First-principles data

Formula; Space group; System; Theory; Remark; Result; observed
cesium lithium fluoride CsLi₃F₄; Pm3̄m, No. 221; -; PBEsol; -; formation energy per atom -2.3 eV atom⁻¹; -
K; Fm3̄m, No. 225; -; PBEsol; -; "cell parameter a 6.576 angstrom; ρ 0.913 g/cm³; average distance from each atom to its closest neighbor 4.650 angstrom"; K (bcc, Im-3m): density 0.86 g/cm³
GaBAs₂; P4̄m2, No. 115; +2.4% (001) biaxial strain; r²SCAN; -; atomic volume 19 Å3/atom; -
InBPSb; R3m, No. 160; +1.5% (0001) biaxial strain; PET-OMat-S (machine-learned potential); -; atomic volume 23 Å3/atom; -
VTaCN; P6̄m2, No. 187; -; PBEsol; -; "basal-plane ρλ 18.14 10⁻¹⁶ Ω m²; (ρλ)_c 4.630 10⁻¹⁶ Ω m²"; -
ZB InP; -; -; PW91; -; harmonic mean of the directional hole effective masses 0.117 mₑ; hole mass 0.6 m_e (zincblende)
rock salt ZnO; Fm3̄m, No. 225; under 6 GPa pressure; GW (G0W0 from PBE); -; computed smallest direct gap 3.753 eV; ZnO (wurtzite, P63mc) at ambient pressure: band gap 3.37 eV (bulk)
MgBNi₃; Pm3̄m, No. 221; -; PBEsol; -; bulk modulus K 166 GPa; -
HgF2; Fm-3m; at 1.5 GPa; TPSS; -; CBM effective mass 0.30 mₑ; -
anatase TiO₂; I4₁/amd, No. 141; under 2.5 GPa pressure; Buckingham (force field); -; atomic volume 11 Å3/atom; TiO2 (I41/amd) at ambient pressure: volume 11.37 Å³/atom (298 K, diffraction)
alpha-Ti; P63/mmc; -; PBE; -; "N(E) within ~0.2 eV of E_F 1.039 states/eV per atom; average band velocity magnitude at E_F 2.584 10⁵ m/s"; -
AgSn intermetallic; I4₁/amd, No. 141; -; PBEsol; -; atomic volume 21 Å3/atom; -
B1 SrTe; -; -; PBEsol; -; bulk modulus K 36 GPa; bulk modulus 39.5 GPa (powder)
WTiN; Pmn21; -; PBEsol; without LO-TO splitting; highest optical phonon frequency at Γ 631 cm^-1; -
double perovskite WMgBa₂O₆; Fm3̄m, No. 225; -; PBEsol; without LO-TO splitting; highest optical phonon frequency at Γ 806 cm^-1; highest zone-centre phonon 807 cm⁻¹ (300 K, Raman spectroscopy)
tantalum tungsten nitride TaWN₂; P6̄m2, No. 187; -; PBE; -; atomic volume 11 Å3/atom; -
GeSi₃; P3m1, No. 156; ε_[0001] = -1%, uniaxial; GFN1-xTB (tight binding); -; "harmonic mean of the directional hole effective masses 0.317 mₑ; strain energy 1.041 meV/atom; tension-positive uniaxial stress -1.480 GPa"; -
AgRu₃ intermetallic; I4/mmm, No. 139; -; PBEsol; -; Debye temperature from elastic wave velocities 453.5 K; -
NaNCO; R3m, No. 160; -; MS2; -; CBM effective mass 0.63 mₑ; -
mercury gallium selenide HgGa₂Se₄; I4̄, No. 82; in the unit cell of HgGa₂S₄; LDA; -; computed band gap 1.0 eV; unstrained HgGa2Se4 (I-4): band gap 1.95 eV (300 K, unpolarized, optical absorption)
Al₂Nb₄CN; P3̄m1, No. 164; -; r²SCAN; -; atomic volume 14 Å3/atom; -
cassiterite (SnO₂); -; -1.5% (001) biaxial strain; PBEsol; -; "strain energy 5.474 meV/atom; avg. in-plane stress (+ = tension) -4.533 GPa"; -
yttrium phosphide YP; Fm3̄m, No. 225; -; PET-OMat-S (machine-learned potential); without LO-TO splitting; highest optical phonon frequency at Γ 220 cm^-1; -
WGeC₂; P4̄m2, No. 115; -; r²SCAN; -; formation energy per atom 0.7 eV atom⁻¹; -